Simulation summary

AsSbY2 in P-6m2
functional: PBEsol
ΔHf: -1.3 eV per atom

Au2InSb in Pm
functional: HSE06
DOS within ~0.4 eV of EF: 0.339 states/eV per atom

AsB4N2P in Cm
functional: PBEsol
average volume per atom: 10 Å^3/atom

Sc2HfZr2Co2 in P1, -1% uniaxial strain along [100]
functional: r2SCAN
average volume per atom: 19 Å^3/atom

C8H9NOS in P-1, at 1.5 GPa
functional: rVV10
average volume per atom: 9 Å^3/atom
experiment: C8H9NOS (P-1) at ambient pressure: volume 10.35 Å³/atom (223 K, diffraction)

SeTi2 in P63/mmc
functional: r2SCAN
average volume per atom: 18 Å^3/atom
experiment: SeTi2 (Pnnm): volume 16.46 Å³/atom (diffraction)

As4B2In3Sb in Imm2, -2.4% uniaxial deformation along [100]
functional: r2SCAN
average volume per atom: 23 Å^3/atom

CoGeHf in Pnma, +4.5% (010) biaxial strain, out-of-plane dimension fixed
functional: r2SCAN
DOS within ~0.4 eV of EF: 0.668 states/eV per atom
total energy per atom referenced to zero strain: 66.00 meV per atom
half-trace of the in-plane stress tensor (compression negative): 14.29 GPa

Li7TaO6 in R3, +4.5% shear strain between [11-20] and [1-100]
functional: PET-MAD-S 1.6+D3(BJ) (machine-learned potential)
total energy per atom referenced to zero strain: 3.245 meV per atom
τ: 2.556 GPa

Pb2SnS3 in Pmmn, +0.5% biaxial strain in the (001) plane
functional: rMS-RPBEl
average volume per atom: 27 Å^3/atom

As2CaCo in P4/nmm, at 6 GPa
functional: LDA
DOS within ~0.2 eV of EF: 0.697 states/eV per atom

Cu2Ge in Fm-3m
functional: LDA
average volume per atom: 14 Å^3/atom

MnSnTe4Tl2 in I-42m, +2% (001) biaxial strain, out-of-plane dimension fixed
functional: PBEsol
largest atomic spin magnetic moment: 3.992 Bohr magnetons
total energy per atom referenced to zero strain: 3.751 meV per atom
half-trace of the in-plane stress tensor (compression negative): 1.061 GPa

Ag2Ge3HgYb3 in Imm2
functional: MS-PBEl
remark: doubtful: it includes the strain energy of another functional's geometry
ΔHf: -0.6 eV per atom

A15 Cr3Ge, +1% uniaxial deformation along [111]
functional: HSE06
DOS within ~0.2 eV of EF: 0.466 states/eV per atom

O4TiW in I41md
functional: PET-MAD-S 1.6 (machine-learned potential)
VRH shear modulus G: 99.45 GPa
VRH-averaged elastic modulus E: 263.6 GPa
elastic stiffness c11: 516.9 GPa
elastic stiffness c12: 48.26 GPa
elastic stiffness c13: 195.2 GPa
elastic stiffness c33: 353.5 GPa